Computed values

When Zr$_3$SiO$_8$ in I$\bar{4}$2m is calculated with the Bethe-Salpeter equation (on r²SCAN's bands), the BSE-calculated electron–hole binding energy of the lowest-lying spin-singlet exciton is 0.904 eV, the splitting between the lowest singlet and the lowest bright exciton is 328 meV, the energy spacing from the lowest singlet exciton (S$_1$) to the first nondark one is 0.000 meV and the exciton singlet–triplet splitting is 35.5 meV.

We ran the Bethe-Salpeter equation (on r²SCAN's bands) on Si2ON2 in Cmc21 and found that its BSE-calculated electron–hole binding energy of the lowest-lying spin-singlet exciton is 0.573 eV, its exciton singlet–triplet splitting is 139.8 meV, its oscillator strength of the first bright exciton along its strongest polarization direction is 0.5 per nm³, its total oscillator strength density of the lowest-lying bright exciton is 0.16 per nm³, its energy spacing from the lowest singlet exciton (S$_1$) to the first nondark one is 0.000 meV and its splitting between the lowest singlet and the lowest bright exciton is 0.000 meV.

We ran the Bethe-Salpeter equation (on r²SCAN's bands) on the strontium aluminum oxide Sr$_4$Al$_6$O$_{13}$ in I$\bar{4}$3m and found that its BSE-calculated electron–hole binding energy of the lowest-lying spin-singlet exciton is 1.143 eV, its exciton singlet–triplet splitting is 223.3 meV, its oscillator strength of the first bright exciton along its strongest polarization direction is 0.65 per nm³, its total oscillator strength density of the lowest-lying bright exciton is 0.65 per nm³, its energy spacing from the lowest singlet exciton (S$_1$) to the first nondark one is 0.000 meV and its splitting between the lowest singlet and the lowest bright exciton is 0.000 meV.

When K2ZnSi2O6 in C2221 is calculated with the Bethe-Salpeter equation (on r²SCAN's bands), the BSE-calculated electron–hole binding energy of the lowest-lying spin-singlet exciton is 0.912 eV, the exciton singlet–triplet splitting is 255.5 meV, the oscillator strength of the first bright exciton along its strongest polarization direction is 1.468 per nm³, the total oscillator strength density of the lowest-lying bright exciton is 0.49 per nm³, the energy spacing from the lowest singlet exciton (S$_1$) to the first nondark one is 0.000 meV and the splitting between the lowest singlet and the lowest bright exciton is 0.000 meV.

When spinel ZnIn2O4 in Fd-3m is calculated with the Bethe-Salpeter equation (on r²SCAN's bands), the BSE-calculated electron–hole binding energy of the lowest-lying spin-singlet exciton is 0.172 eV, the energy spacing from the lowest singlet exciton (S$_1$) to the first nondark one is 151 meV and the exciton singlet–triplet splitting is 10.0 meV.

We ran the Bethe-Salpeter equation (on r²SCAN's bands) on wolframite-type ScNbO$_4$ and found that its BSE-calculated electron–hole binding energy of the lowest-lying spin-singlet exciton is 0.827 eV, its exciton singlet–triplet splitting is 105.1 meV, its oscillator strength of the first bright exciton along its strongest polarization direction is 1.1 per nm³, its total oscillator strength density of the lowest-lying bright exciton is 0.37 per nm³, its energy spacing from the lowest singlet exciton (S$_1$) to the first nondark one is 96 meV and its splitting between the lowest singlet and the lowest bright exciton is 96 meV.

When the barium gallium fluoride BaGaF$_5$ in P2$_1$2$_1$2$_1$ is calculated with the Bethe-Salpeter equation (on r²SCAN's bands), the BSE-calculated electron–hole binding energy of the lowest-lying spin-singlet exciton is 1.516 eV, the exciton singlet–triplet splitting is 197.9 meV, the oscillator strength of the first bright exciton along its strongest polarization direction is 0.7 per nm³, the total oscillator strength density of the lowest-lying bright exciton is 0.23 per nm³, the energy spacing from the lowest singlet exciton (S$_1$) to the first nondark one is 9 meV and the splitting between the lowest singlet and the lowest bright exciton is 9 meV.

When Nd(OH)$_2$F in P2$_1$/m is calculated with the Bethe-Salpeter equation (on r²SCAN's bands), the BSE-calculated electron–hole binding energy of the lowest-lying spin-singlet exciton is 0.942 eV, the oscillator strength of the first bright exciton along its strongest polarization direction is 4.56 per nm³, the total oscillator strength density of the lowest-lying bright exciton is 1.52 per nm³, the energy spacing from the lowest singlet exciton (S$_1$) to the first nondark one is 0.000 meV and the splitting between the lowest singlet and the lowest bright exciton is 0.000 meV.

When the barium tin sulfide BaSnS$_2$ in P2$_1$/c is calculated with the Bethe-Salpeter equation (on r²SCAN's bands), the BSE-calculated electron–hole binding energy of the lowest-lying spin-singlet exciton is 0.163 eV, the exciton singlet–triplet splitting is 70.2 meV, the energy spacing from the lowest singlet exciton (S$_1$) to the first nondark one is 79 meV and the splitting between the lowest singlet and the lowest bright exciton is 79 meV.

When the calcium aluminum oxide CaAl$_2$O$_4$ in P2$_1$/m is calculated with the Bethe-Salpeter equation (on r²SCAN's bands), the BSE-calculated electron–hole binding energy of the lowest-lying spin-singlet exciton is 0.961 eV, the exciton singlet–triplet splitting is 54.2 meV, the oscillator strength of the first bright exciton along its strongest polarization direction is 1.8 per nm³, the total oscillator strength density of the lowest-lying bright exciton is 0.61 per nm³, the energy spacing from the lowest singlet exciton (S$_1$) to the first nondark one is 106 meV and the splitting between the lowest singlet and the lowest bright exciton is 106 meV.

When the strontium cerium oxide Sr$_2$CeO$_4$ in Pbam is calculated with the Bethe-Salpeter equation (on r²SCAN's bands), the BSE-calculated electron–hole binding energy of the lowest-lying spin-singlet exciton is 1.775 eV, the exciton singlet–triplet splitting is 375.0 meV, the oscillator strength of the first bright exciton along its strongest polarization direction is 0.3 per nm³, the total oscillator strength density of the lowest-lying bright exciton is 0.11 per nm³, the energy spacing from the lowest singlet exciton (S$_1$) to the first nondark one is 773 meV and the splitting between the lowest singlet and the lowest bright exciton is 1015 meV.

We ran the Bethe-Salpeter equation (on r²SCAN's bands) on PbFCl-type CaHBr and found that its BSE-calculated electron–hole binding energy of the lowest-lying spin-singlet exciton is 0.517 eV, its exciton singlet–triplet splitting is 389.6 meV, its energy spacing from the lowest singlet exciton (S$_1$) to the first nondark one is 95 meV and its splitting between the lowest singlet and the lowest bright exciton is 95 meV.

When Ca2AlO3Br in P4/nmm (gap: HSE06) is calculated with the Bethe-Salpeter equation (on r²SCAN's bands), the BSE-calculated electron–hole binding energy of the lowest-lying spin-singlet exciton is 0.602 eV, the splitting between the lowest singlet and the lowest bright exciton is 29 meV, the energy spacing from the lowest singlet exciton (S$_1$) to the first nondark one is 29 meV, the total oscillator strength density of the lowest-lying bright exciton is 0.21 per nm³, the oscillator strength of the first bright exciton along its strongest polarization direction is 0.3 per nm³ and the exciton singlet–triplet splitting is 37.3 meV.

We ran the Bethe-Salpeter equation (on r²SCAN's bands) on BaGa$_2$Sb$_2$O$_7$ in R32 and found that its BSE-calculated electron–hole binding energy of the lowest-lying spin-singlet exciton is 0.989 eV, its splitting between the lowest singlet and the lowest bright exciton is 0.000 meV, its energy spacing from the lowest singlet exciton (S$_1$) to the first nondark one is 0.000 meV, its total oscillator strength density of the lowest-lying bright exciton is 4.57 per nm³, its oscillator strength of the first bright exciton along its strongest polarization direction is 6.9 per nm³ and its exciton singlet–triplet splitting is 600.2 meV.

We ran the Bethe-Salpeter equation (on r²SCAN's bands) on double perovskite La$_2$MgTiO$_6$ and found that its BSE-calculated electron–hole binding energy of the lowest-lying spin-singlet exciton is 0.851 eV, its splitting between the lowest singlet and the lowest bright exciton is 85 meV, its energy spacing from the lowest singlet exciton (S$_1$) to the first nondark one is 17 meV, its total oscillator strength density of the lowest-lying bright exciton is 0.25 per nm³, its oscillator strength of the first bright exciton along its strongest polarization direction is 0.8 per nm³ and its exciton singlet–triplet splitting is 103.9 meV.

We ran the Bethe-Salpeter equation (on r²SCAN's bands) on Ruddlesden–Popper Ba$_3$Sn$_2$O$_7$ and found that its BSE-calculated electron–hole binding energy of the lowest-lying spin-singlet exciton is 0.294 eV, its exciton singlet–triplet splitting is 25.3 meV, its oscillator strength of the first bright exciton along its strongest polarization direction is 1.17 per nm³, its total oscillator strength density of the lowest-lying bright exciton is 0.78 per nm³, its energy spacing from the lowest singlet exciton (S$_1$) to the first nondark one is 28 meV and its splitting between the lowest singlet and the lowest bright exciton is 28 meV.

We ran the Bethe-Salpeter equation (on r²SCAN's bands) on the strontium neodymium aluminum oxide SrNd$_2$Al$_2$O$_7$ in I4/mmm and found that its BSE-calculated electron–hole binding energy of the lowest-lying spin-singlet exciton is 0.410 eV, its exciton singlet–triplet splitting is 16.0 meV and its energy spacing from the lowest singlet exciton (S$_1$) to the first nondark one is 0.000 meV.

When SrBiO3 in P21/c is calculated with the Bethe-Salpeter equation (on r²SCAN's bands), the BSE-calculated electron–hole binding energy of the lowest-lying spin-singlet exciton is 0.212 eV, the exciton singlet–triplet splitting is 52.7 meV, the oscillator strength of the first bright exciton along its strongest polarization direction is 5.0 per nm³, the total oscillator strength density of the lowest-lying bright exciton is 1.68 per nm³, the energy spacing from the lowest singlet exciton (S$_1$) to the first nondark one is 0.000 meV and the splitting between the lowest singlet and the lowest bright exciton is 0.000 meV.

When Ca$_4$Al$_2$Si$_2$O$_{11}$ in C2 is calculated with the Bethe-Salpeter equation (on r²SCAN's bands), the BSE-calculated electron–hole binding energy of the lowest-lying spin-singlet exciton is 0.725 eV, the oscillator strength of the first bright exciton along its strongest polarization direction is 0.58 per nm³, the total oscillator strength density of the lowest-lying bright exciton is 0.19 per nm³, the energy spacing from the lowest singlet exciton (S$_1$) to the first nondark one is 0.000 meV and the splitting between the lowest singlet and the lowest bright exciton is 0.000 meV.

When Bi2InTaO7 in Imma is calculated with the Bethe-Salpeter equation (on r²SCAN's bands), the BSE-calculated electron–hole binding energy of the lowest-lying spin-singlet exciton is 0.224 eV and the energy spacing from the lowest singlet exciton (S$_1$) to the first nondark one is 224 meV.

When CeZr$_2$GeO$_8$ in I$\bar{4}$2m is calculated with the Bethe-Salpeter equation (on r²SCAN's bands), the BSE-calculated electron–hole binding energy of the lowest-lying spin-singlet exciton is 0.760 eV, the exciton singlet–triplet splitting is 72.3 meV, the oscillator strength of the first bright exciton along its strongest polarization direction is 0.9 per nm³, the total oscillator strength density of the lowest-lying bright exciton is 0.57 per nm³, the energy spacing from the lowest singlet exciton (S$_1$) to the first nondark one is 0.000 meV and the splitting between the lowest singlet and the lowest bright exciton is 66 meV.

When SrTeO4 in Pbcn is calculated with the Bethe-Salpeter equation (on r²SCAN's bands), the BSE-calculated electron–hole binding energy of the lowest-lying spin-singlet exciton is 1.041 eV, the exciton singlet–triplet splitting is 269.0 meV, the oscillator strength of the first bright exciton along its strongest polarization direction is 2.3 per nm³, the total oscillator strength density of the lowest-lying bright exciton is 0.78 per nm³, the energy spacing from the lowest singlet exciton (S$_1$) to the first nondark one is 20 meV and the splitting between the lowest singlet and the lowest bright exciton is 544 meV.

When beta-Ga2O3 in C2/m (gap: G0W0) is calculated with the Bethe-Salpeter equation (on r²SCAN's bands), the BSE-calculated electron–hole binding energy of the lowest-lying spin-singlet exciton is 0.255 eV, the splitting between the lowest singlet and the lowest bright exciton is 0.000 meV, the energy spacing from the lowest singlet exciton (S$_1$) to the first nondark one is 0.000 meV, the total oscillator strength density of the lowest-lying bright exciton is 0.34 per nm³ and the oscillator strength of the first bright exciton along its strongest polarization direction is 1.0 per nm³. Measurements on Ga2O3 (C2/m) find an exciton binding of 0.12 eV (by spectroscopic ellipsometry, on a single crystal).

When Pb$_2$OF$_2$ in P4$_2$/nmc (gap: HSE06) is calculated with the Bethe-Salpeter equation (on r²SCAN's bands), the BSE-calculated electron–hole binding energy of the lowest-lying spin-singlet exciton is 0.444 eV, the splitting between the lowest singlet and the lowest bright exciton is 0.000 meV, the energy spacing from the lowest singlet exciton (S$_1$) to the first nondark one is 0.000 meV, the total oscillator strength density of the lowest-lying bright exciton is 2.41 per nm³, the oscillator strength of the first bright exciton along its strongest polarization direction is 3.6 per nm³ and the exciton singlet–triplet splitting is 206.5 meV.